Calculated properties

r2SCAN run on orthorhombic ZnSi4C3N2 (Cmc21, orthorhombic) finished: magnetic moment = 0.00 Bohr magnetons per atom
r2SCAN+rVV10 run on Eu3PbN (Pm-3m) finished: E_f = -1.03 eV atom⁻¹
r2SCAN+rVV10 run on AcTeF (P4/nmm) finished: average volume per atom = 25.5 A^3/atom
r2SCAN run on KCdAu3(CN)6 (C2) finished: average volume per atom = 19.8 A^3/atom; vs measured: KCdAu3(CN)6 (P312): volume 19.72 Å³/atom (300 K, diffraction)